First-principles data

According to PBEsol, rhodium-site iridium (Ir_Rh) in YRhPdIn (F4̄3m, no. 216) (substituted fraction x = 1/8) has a density of states within about 0.4 eV of the Fermi level of 0.600 states/eV per atom.
At the AM05 level, Ga substituting for Ge in BaAg2Ge2 (I4/mmm) (25% Ga) shows a density of states within about 0.4 eV of the Fermi level of 0.397 states/eV per atom.
According to HSE06, a neutral As vacancy (9-fold site) in HfZrGe2As2 (P4mm) (24-atom cell) has a density of states within about 0.4 eV of the Fermi level of 0.309 states/eV per atom.
At the PBEsol level, zinc-site cadmium (Cd_Zn) in BaZn₃P₃ (Pm3̄n, no. 223) (substituted fraction x = 1/12) shows a density of states within about 0.4 eV of the Fermi level of 0.186 states/eV per atom.
At the LDA level, bismuth-site silicon (Si_Bi) in indium monobismuthide (P4/nmm, no. 129) (25% Si doping) shows a density of states within about 0.4 eV of the Fermi level of 0.427 states/eV per atom.
At the optPBE-vdW level, Ti₂VMo₂ (R3̄m, no. 166) shows a density of states within about 0.4 eV of the Fermi level of 1.254 states/eV per atom.
According to HSE06, a neutral hafnium vacancy (V_Hf) (next to 4 Ag, 2 Cu and 8 Hf) in Hf₂AgCu (P4mm, no. 99) (32-atom supercell) has a density of states within about 0.4 eV of the Fermi level of 0.465 states/eV per atom.
At the r2SCAN+rVV10 level, ScMnFe4 (F-43m) shows a density of states within about 0.4 eV of the Fermi level of 1.128 states/eV per atom, a spin polarisation near the Fermi level of -55.66 % and a largest spin moment on one atom of 3.817 μB.
According to HSE12s, a neutral tantalum antisite on the tungsten site (Ta_W) (site 3 of 3) in TaW₃Mo₂N₆ (Cm, no. 8) (36-atom supercell) has a density of states within about 0.4 eV of the Fermi level of 0.394 states/eV per atom.
According to HSE06, tellurium-site chlorine (Cl_Te) (next to 1 Pt and 2 V) in a sheet of PtV₂Te₆ (substituted fraction x = 1/18) has a density of states within about 0.4 eV of the Fermi level of 0.251 states/eV per atom, a spin polarisation near the Fermi level of 6.74 %, a net spin moment of the cell of 10.01 μB and a largest spin moment on one atom of 2.015 μB.
According to PBEsol, TiTa₄Mo₅ (P4/mmm, no. 123) has a density of states within about 0.4 eV of the Fermi level of 0.920 states/eV per atom.
According to r²SCAN, titanium-site gallium (Ga_Ti) (12-fold site) in Ti₅Te₄ (I4/m, no. 87) (substituted fraction x = 1/15) has a density of states within about 0.4 eV of the Fermi level of 0.752 states/eV per atom.
According to r²SCAN, a neutral oxygen vacancy (V_O) (next to 1 Al and 1 Fe) in Sr₂FeAlO₆ (P4/mmm, no. 123) (40-atom supercell) has a density of states within about 0.4 eV of the Fermi level of 0.156 states/eV per atom, a spin polarisation near the Fermi level of 19.19 % and a largest spin moment on one atom of 3.026 μB.
At the v2-sregTM level, LaY₄Se₅ (R3̄m, no. 166) shows a density of states within about 0.4 eV of the Fermi level of 0.508 states/eV per atom.
At the HSEsol level, Ti substituting for Zr (site 3 of 3) in Zr5C3N2 (C2/m) (1 in 15) shows a density of states within about 0.4 eV of the Fermi level of 0.193 states/eV per atom.
At the r²SCAN level, a neutral nickel antisite on the cobalt site (Ni_Co) in CoNi (P3̄m1, no. 164) (36-atom supercell) shows a density of states within about 0.4 eV of the Fermi level of 0.880 states/eV per atom, a spin polarisation near the Fermi level of -65.97 %, a net spin moment of the cell of 44.27 μB and a largest spin moment on one atom of 1.925 μB.
According to LDA, Y₂ZnSi (C2/m, no. 12) has a density of states within about 0.4 eV of the Fermi level of 0.558 states/eV per atom.
In experiments on Mn3N2 (I4/mmm), the ordered moment is 3.4 μB (for Mn, 11 K, neutron powder diffraction). At the r²SCAN level, trimanganese dinitride (P4/mmm, no. 123) shows a density of states within about 0.4 eV of the Fermi level of 0.317 states/eV per atom and a largest spin moment on one atom of 3.517 μB.
At the HISS level, Hf₂Mo₂C₃Si (P3m1, no. 156) shows a density of states within about 0.4 eV of the Fermi level of 0.299 states/eV per atom.
According to r²SCAN, gallium-site rhodium (Rh_Ga) in beta-CoGa (substituted fraction x = 1/16) has a density of states within about 0.4 eV of the Fermi level of 0.655 states/eV per atom.
At the r²SCAN level, Hf₃Co₂Zn₃ (P31m, no. 157) shows a density of states within about 0.4 eV of the Fermi level of 0.639 states/eV per atom.
At the r2SCAN+rVV10 level, platinum-site cobalt (Co_Pt) in α-diplatinum silicide (substituted fraction x = 1/16) (remark: doubtful: the cell's symmetry or starting geometry may have kept it from a lower structure) shows a density of states within about 0.4 eV of the Fermi level of 0.402 states/eV per atom.
According to rMS-RPBEl, Ba₂CaAu (P4mm, no. 99) has a density of states within about 0.4 eV of the Fermi level of 1.006 states/eV per atom.
At the r²SCAN level, a neutral tungsten vacancy (V_W) (site 2 of 2) in TaW₂CrN₄ (P1, no. 1) (32-atom supercell) shows a density of states within about 0.4 eV of the Fermi level of 0.251 states/eV per atom, a spin polarisation near the Fermi level of -5.42 %, a net spin moment of the cell of 0.438 μB and a largest spin moment on one atom of 2.892 μB.